PBE+D3(BJ) gives trigonal VSnS2Se2 [P3m1] (biaxially strained by +2% in the (0001) plane, cell otherwise fixed) a mean distance to the nearest neighbour of 2.538 Å, a shortest distance from S to its first shell of neighbours of 2.410 Å and a longest distance from S to its first shell of neighbours of 2.578 Å. PET-OMat-S (machine-learned potential) gives monoclinic CdZn5S6 [Cm] (biaxially strained by +2.4% in the (100) plane, cell otherwise fixed) an energy relative to the unstrained cell of 10.97 meV/atom and a mean in-plane stress, positive in tension of 3.294 GPa. GW (G0W0 from PBE) predicts that ZnTe [F-43m] (-1% biaxial strain in the (110) plane) has a calculated band gap of 1.98 eV. Measurements on unstrained ZnTe (F-43m) find a band gap of 2.26 eV. r²SCAN+rVV10 predicts that hexagonal WReSe4 [P-6m2] (pressure: 1 GPa) has a density of states within about 0.2 eV of the Fermi level of 0.375 states/eV per atom, a spin polarisation near the Fermi level of 57.23 % and a largest spin moment on one atom of 0.792 μB. MACE-MPA-0+D3(BJ) (machine-learned potential) predicts that rhombohedral ordered ZnGe0.5Sn0.5O3 [R3] has a bulk modulus of 162 GPa. optB88-vdW predicts that WP [P-6m2] has an energy of formation of -0.35 eV per atom. r²SCAN+rVV10 gives Ti2CTe2 [I4/mmm] a lowest optical phonon at the zone centre (negative if imaginary) of 98.71 cm⁻¹. GW (G0W0 from LDA) predicts that trigonal RbAu3O2 [P-3m1] (remark: doubtful: the step to a band edge, which was taken from another method's bands, may not hold here) has a calculated smallest direct gap of 3.161 eV. r2SCAN meta-GGA gives CrFeCo2N4 [Cm] (-1.5% biaxial strain in the (001) plane, other dimensions held) a mean distance to the nearest neighbour of 1.786 Å, a shortest distance from N to its first shell of neighbours of 1.745 Å and a longest distance from N to its first shell of neighbours of 1.857 Å. DFT (PBEsol) gives brunogeierite (GeFe2O4) ((111)-plane biaxial strain: +0.75%) a density of states within about 0.4 eV of the Fermi level of 0.454 states/eV per atom, a spin polarisation near the Fermi level of -98.59 %, a largest spin moment on one atom of 3.402 μB and an energy relative to the unstrained cell of 0.722 meV/atom. In the lab, GeFe2O4 (Fd-3m) shows an ordered moment of 3 μB (for Fe, give or take 0.1, in a non-coplanar order with six propagation vectors, by neutron diffraction, on a single crystal). DFT (PBE) predicts that tetragonal NaBiF2Cl2 [P4mm] (remark: doubtful) has a hole mass (harmonic mean over directions) of 4.142 m_e. DFT (PBEsol) predicts that tetragonal AgAuMn2As2 [P-4m2] (keeping the AgCuMn2As2 lattice) has a net moment of 1.07 μB per atom. DFT (PBE) predicts that monoclinic Ca4PNbS8 [C2/m] (remark: without LO-TO splitting) has a top optical phonon of 387 cm⁻¹. PET-OMat-S (machine-learned potential) gives Pb6S5Se [P-3m1] (-2.4% biaxial strain in the (0001) plane) an energy relative to the unstrained cell of 6.529 meV/atom and a mean in-plane stress, positive in tension of -1.636 GPa. DFT-LDA gives tetragonal GeScSbTe4 [I-4m2] (ε_[001] = -0.75%, uniaxial) a volume of 29.1 Å³ per atom. DFT (PBEsol) predicts that MnP-type ruthenium monoarsenide (-3% strain along the [001] axis, no transverse cell relaxation) has a density of states within about 0.2 eV of the Fermi level of 0.656 states/eV per atom, an energy relative to the unstrained cell of 13.41 meV/atom and a uniaxial stress, positive in tension of -9.849 GPa.